Simulation summary

| Crystal | Symmetry | Case | experiment | Functional | Remark | Result |
|---|---|---|---|---|---|---|
| KTlGe2H6 | Pm | - | - | DFT (PBEsol) | - | calculated minimum direct band gap 1.908 eV |
| YSi2 | Cmcm, #63 | - | - | DFT (PBEsol) | - | D(E) averaged from about 0.2 eV below to about 0.2 eV above EF 0.452 states/eV per atom |
| WZnO4 | P2/c, #13 | +1% [001] uniaxial strain | unstrained WZnO4 (P2/c): volume 11.03 Å³/atom (diffraction) | r2SCAN meta-GGA | - | volume per atom 11.1 Å^3/atom |
| IrLa6O12 | R-3, #148 | - | - | r2SCAN meta-GGA | - | magnetization M 0.16 μ_B/atom |
| ZrAl3-type Pd3In | I4/mmm | +1% uniaxial strain along [001] | - | r2SCAN-L | doubtful: the average over energy may be far from the value at the Fermi level itself, and can even change the other way | D(E) averaged from about 0.2 eV below to about 0.2 eV above EF 0.361 states/eV per atom |
| PbBPO5 | P3121, #152 | at a pressure of 6 GPa | - | MS-B86bl | - | calculated E_gap 4.95 eV |
| GaMn4C2As | P-6m2, #187 | at a pressure of 4.5 GPa | - | r2SCAN meta-GGA | - | relative change in volume ΔV/V0 -3.234 % |
| C4H12Br4FeAs | F-43m, #216 | - | - | DFT-LDA | - | largest single-site spin moment (m_max) 3.622 Bohr magnetons |